- D022 MoNi$_{3}$ (I4/mmm, no. 139): DFT (r2SCAN) density 9.773 g/cm³, mean distance to the nearest neighbour 2.506 Å, lattice constant a 3.543 Å, lattice constant c 7.363 Å, mean distance from the Mo site to its 12 nearest neighbours 2.538 Å
- V (Im-3m, no. 229), relaxed from R-3m: PET-OMAD-S (machine-learned potential) volume 12.9 Å³/atom; vs experimental value: volume = 13.83 Å³/atom (diffraction)
- SrMg$_{2}$AuGa intermetallic (I4mm, no. 107): SOGGA11 volume 25.6 Å³/atom
- Rh5Sn (R32): DFT (r2SCAN) density 11.95 g/cm³, mean distance to the nearest neighbour 2.709 Å, lattice constant a 4.780 Å, lattice constant c 13.34 Å, mean distance from the Rh site to its 12 nearest neighbours 2.747 Å
- yttrium indium scandium telluride (YInSc$_{2}$Te$_{2}$) (P4mm, no. 99): DFT (PBEsol) density of states within about 0.4 eV of the Fermi level 0.878 states/eV per atom, highest zone-centre vibration of the computed cell 264.0 cm⁻¹
- niobium vanadium oxide (NbVO$_{5}$) (Pmn2$_{1}$, no. 31), +0.8% biaxial strain parallel to (001): DFT (PBEsol) lowest optical phonon at the zone centre (negative if imaginary) 27.20 cm⁻¹, mean electronic relative permittivity 5.565, long-wavelength refractive index (mean over directions) 2.359
- Ti$_{2}$MoNi intermetallic (Fm-3m, no. 225): DFT (LDA) energy of formation -0.32 eV/atom
- PbC2Si5 (Cm): DFT (LDA) density of states within about 0.2 eV of the Fermi level 0.279 states/eV per atom
- Ba2NiSbO6 (Fm-3m): hybrid DFT (HSE06) bulk modulus 155 GPa
- NiAs-type NiTe: DFT (LDA) density of states within about 0.2 eV of the Fermi level 0.524 states/eV per atom, mean Fermi velocity 5.395 10⁵ m/s
- Al3BN2Sb2 (P3m1): optB86b-vdW density of states within about 0.2 eV of the Fermi level 0.188 states/eV per atom
- ordered Mg$_{0.25}$Zn$_{0.75}$S$_{0.5}$Se$_{0.5}$ (Pm, no. 6): DFT (r2SCAN) energy of formation -1.04 eV/atom
- RuPt intermetallic (Pm-3m, no. 221), cell parameters taken from RuAl: DFT (PBEsol) density of states within about 0.2 eV of the Fermi level 1.196 states/eV per atom, mean Fermi velocity 4.589 10⁵ m/s
- barium aluminum carbide (BaAl$_{2}$C$_{2}$) (P-3m1, no. 164): PET-OMAD-S (machine-learned potential) elastic constant C44 72.47 GPa, Poisson's ratio (Hill average) 0.204, longitudinal speed of sound in a polycrystal 6.596 km/s, transverse speed of sound in a polycrystal 4.022 km/s, elastic Debye temperature 534.8 K
- CdSnAs2 (P-4m2), -1.2% biaxial strain in the (001) plane: WC computed band gap 0.00 eV; vs experimental value: unstrained CdSnAs2 (chalcopyrite, I-42d): band gap = 0.26 eV (0 K)
- Zr2Ti3VC6 (P4/mmm): optB86b-vdW computed band gap 0.00 eV
- iron nickel silicide (FeNiSi$_{2}$) (P4/mmm, no. 123): PBEsol+DMFT computed band gap 0.00 eV
- 3R-MoSe$_{2}$ (R3m, no. 160), +2.4% biaxial strain parallel to (0001): HSE06+D3(BJ) computed band gap 1.00 eV; vs experimental value: MoSe2 (R3m): optical gap = 1.54 eV (nanostructure, 1 layer, photoluminescence)
- Mg$_{2}$BiSbO$_{6}$ (R-3, no. 148): DFT (r2SCAN) density 5.997 g/cm³, mean distance to the nearest neighbour 2.042 Å, lattice constant a 5.281 Å, lattice constant c 16.35 Å, mean distance from the Mg site to its 3 nearest neighbours 2.024 Å
- Rh$_{4}$AgLi intermetallic (Pmmm, no. 47), strained +2.4% in shear between [010] and [001]: hybrid DFT (HSE06) (remark: without LO-TO splitting) top optical phonon 543 cm-1
- SiCO4 (P1): N12 mean electron mass 0.67 m_e
- hcp K (P63/mmc): r2SCAN-L density of states within about 0.2 eV of the Fermi level 0.764 states/eV per atom, mean Fermi velocity 7.808 10⁵ m/s
- Pd$_{6}$AgAu$_{3}$Sn$_{2}$ intermetallic (Cm, no. 8): AM05 (remark: doubtful: it includes the strain energy of another functional's geometry) energy of formation -0.34 eV/atom
- SrAg$_{2}$Zn intermetallic (R3m, no. 160): DFT (PBEsol) elastic constant C13 24.79 GPa, elastic constant C33 53.29 GPa, elastic constant C44 13.93 GPa, Drude plasma energy (mean over directions) 5.765 eV, Drude plasma energy (in the basal plane) 6.573 eV, Drude plasma energy (along c) 3.646 eV
- beryllium arsenide (Be$_{3}$As$_{2}$) (P6$_{3}$/mmc, no. 194): DFT (LDA) lowest optical phonon at the zone centre (negative if imaginary) -279.6 cm⁻¹, mean electronic relative permittivity 11.16, long-wavelength refractive index (mean over directions) 3.341, birefringence (extraordinary less ordinary index) 0.375
- Ti$_{4}$TaIr$_{3}$ intermetallic (I4/mmm, no. 139): OFR2 (remark: doubtful: it includes the strain energy of another functional's geometry) energy of formation -0.74 eV/atom
- Ti$_{2}$NbPd intermetallic (Cmmm, no. 65): DFT (r2SCAN) computed band gap 0.00 eV
- potassium magnesium antimonide (KMg$_{4}$Sb$_{3}$) (R-3m, no. 166), +2% biaxial strain parallel to (0001): GW (G0W0@r2SCAN) computed band gap 1.51 eV
- calcium zinc phosphide (CaZnP) (C2/m, no. 12), uniaxial [010] strain of +2%: r2SCAN+rVV10 energy relative to the unstrained cell 2.004 meV/atom, uniaxial stress, positive in tension 1.497 GPa
- lanthanum nickel ruthenium germanide (LaNiRuGe$_{2}$) (I-4m2, no. 119): LDA (VWN) density of states within about 0.2 eV of the Fermi level 0.614 states/eV per atom
- FeRh$_{3}$AlGa intermetallic (I4/mmm, no. 139): hybrid DFT (HSE06) density of states within about 0.4 eV of the Fermi level 0.268 states/eV per atom, spin polarisation near the Fermi level -32.63 %, largest spin moment on one atom 3.712 μB, energy of mixing from FeRh3Al2 and FeRh3Ga2 in the P4/mmm structure 0.449 meV/atom
- Cs$_{2}$PbF$_{2}$At$_{2}$ (I4/mmm, no. 139), under 1.5 GPa pressure: DFT (PBEsol) lowest optical phonon at the zone centre (negative if imaginary) 26.16 cm⁻¹, mean electronic relative permittivity 4.636, long-wavelength refractive index (mean over directions) 2.153, birefringence (extraordinary less ordinary index) 0.415